Experiment gives Ce1 Cu1 Ge1 (P63/mmc) a volume of 21.28 Å³/atom (diffraction). At the HSE06 level, Ce1 Cu1 Ge1 in P6₃/mmc shows a V/N of 21.5 Å3/atom.